Computed values

* CaH2CdO2Cl2 in P3m1: PBEsol volume 15.1 Å^3/atom
* InGa₄P₃As₂ in No. 160, uniaxial strain ε = +0.5% along [112̄0]: r2SCAN+rVV10 volume 22.1 Å^3/atom
* Ag₅Sn in No. 10: r2SCAN volume 18.3 Å^3/atom
* Nb2Pt in I4/mcm: AM05 volume 17.3 Å^3/atom
* Nb₃MoRu₂ in No. 65, (001)-plane biaxial strain: +1.5%: SOGGA volume 15.8 Å^3/atom
* CdCN2 in I-42d, -1.5% biaxial strain in the (100) plane: HSE06 volume 17.0 Å^3/atom [measured: unstrained CdCN2 (R-3m): volume = 13.10 Å³/atom (diffraction)]
* La2AlZn in Cmmm: r2SCAN+D4+SOC volume 26.8 Å^3/atom
* LiTlSSe in No. 9: PBEsol volume 24.9 Å^3/atom
* bismuth oxyselenide in No. 139, pressurized to 5 GPa: PET-OMAD-S (machine-learned potential) volume 17.3 Å^3/atom [measured: Bi2O2Se (I4/mmm) at ambient pressure: volume = 18.49 Å³/atom (diffraction)]
* lutetium sulfide in No. 70: PBEsol volume 23.2 Å^3/atom
* Au4TeSe5 in I4/m: r2SCAN volume 21.4 Å^3/atom
* ordered Sc₀.₅In₀.₅N in No. 8: r2SCAN volume 14.9 Å^3/atom
* IrRh3In4 in Im-3m: TM volume 16.4 Å^3/atom
* ordered In₀.₂Al₀.₈N in No. 44, (001)-plane biaxial strain: -2%: PET-MAD-S 1.6 (machine-learned potential) volume 11.1 Å^3/atom
* Ca₃SiO in No. 74, uniaxial strain ε = -2.4% along [010]: PET-MAD-S 1.6 (machine-learned potential) volume 20.4 Å^3/atom [measured: unstrained Ca3SiO (Pnma): volume = 20.98 Å³/atom (diffraction)]
* TaWCSe₂ in No. 156: BEEF-vdW volume 17.9 Å^3/atom
* NaMg₂InSeS₃ in No. 8: HSE06 volume 25.5 Å^3/atom
* Na₂InGaSe₄ in No. 82, pressurized to 1 GPa: HSE06 volume 27.7 Å^3/atom
* BaCu₂S₂ in No. 141: HSE06 volume 25.4 Å^3/atom [measured: BaCu2S2 (Pnma): volume = 19.51 Å³/atom (diffraction)]
* TaAlB₄ in No. 191: HSE06 volume 8.8 Å^3/atom
* AlBAs₂ in No. 115, (001)-plane biaxial strain: +0.5%: PBEsol volume 18.2 Å^3/atom
* TiWN in No. 74: LDA volume 11.6 Å^3/atom
* N₂SeS₂O₂ in No. 15, pressurized to 2 GPa: LDA volume 14.7 Å^3/atom
* CsKH2I4 in I422, at 1.5 GPa: r2SCAN volume 34.9 Å^3/atom
* Na₃Au₂I in No. 123: vdW-DF3-opt1 volume 24.4 Å^3/atom
* NaSr₄B₃N₆ in No. 229: PBEsol volume 15.0 Å^3/atom [measured: volume = 15.48 Å³/atom (diffraction)]
* cubic barium disilicide, (111)-plane biaxial strain: +1%: MACE-MPA-0 (machine-learned potential) volume 25.7 Å^3/atom [measured: unstrained BaSi2 (P-3m1): volume = 25.20 Å³/atom (diffraction)]
* bromellite (beryllium oxide), (101̄0)-plane biaxial strain: -1%: r2SCAN+D3(BJ) volume 6.7 Å^3/atom [measured: unstrained BeO (P63mc): volume = 6.90 Å³/atom (diffraction)]
* Ti₂Cu₃Ga in No. 166: r2SCAN volume 13.8 Å^3/atom
* KNS₃ in No. 160: HSE06 volume 27.2 Å^3/atom
* NaCl-type indium monotelluride, (111)-plane biaxial strain: +1.2%: HSE06 (remark: doubtful: the k-mesh, or the interpolation on it, may be too coarse) volume 30.3 Å^3/atom [measured: unstrained InTe (Fm-3m): volume = 29.22 Å³/atom (diffraction)]
* HfSc3Ta4Ga4 in I4mm: r2SCAN volume 19.2 Å^3/atom